{"formula": "barium titanium tantalum oxide Ba2TiTaO6", "sg": "P4/mmm, No. 123", "xc": "SCAN+rVV10", "computed bandgap energy [eV]": 0.00}
{"formula": "intermetallic TiNiIn5", "sg": "P4/mmm, No. 123", "xc": "PBEsol+DMFT", "computed bandgap energy [eV]": 0.00}
{"formula": "potassium tin selenide K2SnSe3", "sg": "P-1, No. 2", "xc": "r2SCAN+D3(BJ)", "computed bandgap energy [eV]": 2.15}
{"formula": "AgSrI2Br", "sg": "C2, No. 5", "case": "lattice parameters set to BaAgI2Br values", "xc": "evGW0@r2SCAN", "computed bandgap energy [eV]": 4.48}
{"formula": "zirconium titanium sulfide ZrTiS4", "sg": "P-3m1, No. 164", "case": "(0001) biaxial strain, ε = -2.25%", "xc": "r2SCAN+rVV10", "computed bandgap energy [eV]": 0.40}
{"formula": "LiC2HO2", "sg": "P-1, No. 2", "case": "+1.5% [100] uniaxial strain", "xc": "hybrid DFT (HSE06)", "remark": "doubtful: the step to a band edge, which was taken from another method's bands, may not hold here", "computed bandgap energy [eV]": 4.60}
{"formula": "MnNi5", "sg": "P2/m", "xc": "DFT-PBEsol", "computed bandgap energy [eV]": 0.00}
{"formula": "GeS2", "sg": "I-42d, No. 122", "case": "-2.4% [110] uniaxial strain", "xc": "GLLB-SC", "computed bandgap energy [eV]": 4.16, "experiment": "unstrained GeS2 (amorphous): optical gap = 3.2 eV (298 K, approximate)"}
{"formula": "sodium lithium niobium oxide NaLi2Nb3O6", "sg": "Cm, No. 8", "xc": "LMBJ", "computed bandgap energy [eV]": 2.01}
{"formula": "strontium copper hafnium selenide Sr2Cu2HfSe5", "sg": "C2/m, No. 12", "xc": "hybrid DFT (HSE06)", "computed bandgap energy [eV]": 0.81}
{"formula": "Si2Se", "sg": "Cmcm, No. 63", "case": "pressurized to 2 GPa", "xc": "hybrid DFT (HSE06)", "remark": "doubtful", "computed bandgap energy [eV]": 0.37}
{"formula": "CuBS2", "sg": "I-42d", "case": "-0.5% uniaxial strain along [110]", "xc": "hybrid DFT (HSE06)", "computed bandgap energy [eV]": 2.81, "experiment": "CuBS2 (I-42d): optical gap = 3.61 eV (at an unstated temperature, by diffuse reflectance, on a powder)"}
{"formula": "intermetallic IrCuAl2", "sg": "P4/mmm, No. 123", "xc": "DFT-PBEsol", "computed bandgap energy [eV]": 0.00}
{"formula": "cadmium zinc sulfide CdZnS2", "sg": "R3m, No. 160", "case": "-1.6% [0001] uniaxial strain", "xc": "hybrid DFT (HSE06)", "computed bandgap energy [eV]": 2.51}
{"formula": "GeSiO4", "sg": "Cmmm, No. 65", "case": "pressurized to 6 GPa", "xc": "hybrid DFT (HSE06)", "computed bandgap energy [eV]": 5.57}
{"formula": "magnesium platinum oxide Mg2PtO4", "sg": "Cmmm, No. 65", "xc": "DFT (r2SCAN)", "computed bandgap energy [eV]": 2.26}